{"compound": "orthorhombic perovskite barium titanium oxide", "method": "r²SCAN", "V/N [Å3/atom]": 13.0, "experiment": "volume 12.85 Å³/atom (diffraction)"}
{"compound": "rhombohedral Al2O3(01-12)/AlGaN2(010) [wurtzite (10-10)] stack", "method": "r2SCAN+rVV10", "interface separation energy [J/m2]": 1.26, "shortest distance across the interface [Å]": 1.94, "potential step due to the interface dipole [eV]": -0.154}
{"compound": "Pm-3n Nb3Sn(110) on Fd-3m La2Zr2O7(110)", "method": "r2SCAN+rVV10 with HSE06 band edges", "remark": "this method failed a lab check: a barrier's change between two metals on one substrate", "barrier height Φ_Bn [eV]": 1.37, "barrier height Φ_Bp [eV]": 4.18}
{"compound": "Sc5GeTe5", "space_group": "C2/m, no. 12", "method": "r2SCAN+rVV10", "magnetic moment [Bohr magnetons per atom]": 0.00}
{"compound": "Cd0.25Mg0.75S0.9375Se0.0625/GaAs, pseudomorphic on Ge(110)", "method": "HSE06 + spin-orbit coupling", "band offset VBM(Cd0.25Mg0.75S0.9375Se0.0625) − VBM(GaAs) [eV]": -2.12, "calculated bandgap of Cd0.25Mg0.75S0.9375Se0.0625 [eV]": 3.61, "calculated bandgap of GaAs [eV]": 1.31}
{"compound": "MgF2(100)/Ba5Sb4(100) junction", "method": "r2SCAN+rVV10 with HSE06 band edges", "band offset VBM(MgF2) − VBM(Ba5Sb4) [eV]": -6.92, "band offset CBM(MgF2) − CBM(Ba5Sb4) [eV]": 2.00}
{"compound": "Re3Be gate on a-SiO2", "method": "r²SCAN", "remark": "a learned potential made the glass", "effective work function [eV]": 4.15, "vacuum WF of the gate electrode with the dielectric removed [eV]": 4.41, "unrelaxed W_sep [J/m2]": 1.59}
{"compound": "ZnxMg1−xTe (x = 0.4375)/AlSb, pseudomorphic on Zn0.4375Mg0.5625Te(110)", "method": "HSE06 + spin-orbit coupling", "remark": "this method failed a lab check: barrier for electrons", "band offset CBM(AlSb) − CBM(Zn0.4375Mg0.5625Te) [eV]": -0.103}
{"compound": "AlAs1−xSbx (x = 0.375)/GaAs1−xSbx (x = 0.375), pseudomorphic on AlAs0.625Sb0.375(001)", "method": "HSE06 + spin-orbit coupling", "band offset CBM(GaAs0.625Sb0.375) − CBM(AlAs0.625Sb0.375) [eV]": -0.374, "band offset VBM(AlAs0.625Sb0.375) − VBM(GaAs0.625Sb0.375) [eV]": -0.482, "calculated bandgap of AlAs0.625Sb0.375 [eV]": 1.56, "calculated bandgap of GaAs0.625Sb0.375 [eV]": 0.704}
{"compound": "a-SiO2/(Ce,Nb)O_x/a-HfO2 (Ce:Nb = 75:25 in the interlayer)", "method": "r²SCAN", "remark": "a learned potential made the glass", "threshold-voltage change (ΔV_TH) [V]": -0.548, "increase in stack thickness [Å]": 3.09, "relative energy per cation (crystalline oxide = 0) [eV]": 0.404}
{"compound": "In(110)/MgPd(110) stack, fit 4", "method": "r2SCAN+rVV10", "interface separation energy [J/m2]": 1.70, "shortest distance across the interface [Å]": 2.72, "interfacial contact potential [eV]": -0.137}
{"compound": "BeSe(110)/BaSnO3(110) stack", "method": "r2SCAN+rVV10", "interface separation energy [J/m2]": 1.26, "shortest distance across the interface [Å]": 1.51, "potential step due to the interface dipole [eV]": 0.775}